DFT results

HSE06 gives Zr2N2S (P-3m1) (-1% biaxial strain in the (0001) plane) a calculated band gap of 1.47 eV. As measured, Zr2N2S (P63/mmc) has an optical gap of 2.9 eV (film, nanostructure, 99 nm, ellipsometry).